DFT results

| Crystal | Space group | Functional | Remark | Computed Eg [eV] | measured |
|---|---|---|---|---|---|
| Bi4MgTe7 | P-3m1 | HSE06 hybrid DFT | - | 0.98 | - |
| Ra(N3)2 | P21/m | HSE06 hybrid DFT | - | 5.22 | - |
| Ti2Sb | I4/mmm, no. 139 | r2SCAN meta-GGA | - | 0.00 | - |
| K3PS4 | I-43m | r2SCAN meta-GGA | - | 3.15 | - |
| SnLi4S4 | I-42m, no. 121 | HSE06 hybrid DFT | - | 3.89 | SnLi4S4 (orthorhombic, Pnma): band gap 3.54 eV |
| ZnPtC4N4 | P42/mcm, no. 132 | HSE06 hybrid DFT | - | 5.52 | - |
| PbRb2O3 | Cmc21, no. 36 | HSE06 hybrid DFT | - | 2.74 | - |
| Os7Ni2Nb3 | P4/mmm, no. 123 | r2SCAN meta-GGA | - | 0.00 | - |
| LaTh2O4N | R3m | an optimally tuned hybrid with spin-orbit coupling | - | 4.05 | - |
| CaC2 | C2/m, no. 12 | HSE06 hybrid DFT | - | 3.86 | - |
| ordered Mg0.5Cd0.5Se | P3m1, no. 156 | HSEsol | - | 2.27 | - |
| ZrVF6 | Fm-3m | HSE06 hybrid DFT | - | 3.46 | - |
| wurtzite GaAs | P63mc, no. 186 | HSE06 hybrid DFT | - | 1.35 | GaAs (cubic, F-43m): band gap 1.42 eV (direct) |
| HfZnLa2O6 | P21/c, no. 14 | r²SCANh | - | 5.52 | - |
| CuLuSrS3 | Cmcm, no. 63 | DD-r²SCANH with spin-orbit coupling | - | 2.57 | - |
| Ag4MgTm | F-43m, no. 216 | r2SCAN meta-GGA | 4f levels left out | 0.00 | - |
| PtNiLa4Sb4 | P21/m, no. 11 | r2SCAN meta-GGA | - | 0.00 | - |
| tetragonal HfSrO3 | I4/mcm, no. 140 | PBE0 | - | 6.49 | HfSrO3 (cubic perovskite, Pm-3m): band gap 6.1 eV |
| alpha-HfNBr | - | HSE06 hybrid DFT | - | 3.23 | - |
| Ba3SrFe4O10 | C2 | r2SCAN meta-GGA | - | 2.18 | - |
| CdPbTl2Se4 | C2, no. 5 | HSE06 hybrid DFT | - | 0.72 | - |
| Mg7Si2O8(OH)6 | P63 | r2SCAN meta-GGA | - | 5.66 | - |
| α-WP2 | - | HSE06 hybrid DFT | - | 0.00 | WP2 (Cmc21): band gap 0 eV (a metal, no gap) |
| NaAlS2 | I4/mcm | HSEsol | - | 4.32 | - |
| K2MgBr4 | Cmmm | HSE06 hybrid DFT | - | 5.15 | - |
| SrRbBr3 | Cmcm, no. 63 | HSE06 hybrid DFT | - | 5.68 | - |
| NbGaRa2O6 | Fm-3m, no. 225 | r²SCANh | - | 4.59 | - |
| BaCo(CO3)2 | R-3m | r2SCAN meta-GGA | - | 1.62 | - |
| DyCuOSe | P4/nmm | r²SCANh | 4f levels left out | 2.40 | - |
| CuLaSb | P63/mmc, no. 194 | r2SCAN meta-GGA | - | 0.00 | - |
| P2O2F4 | P21, no. 4 | HSE06 hybrid DFT | - | 6.83 | - |
| RbKO | P-62m | HSE06 hybrid DFT | - | 3.43 | - |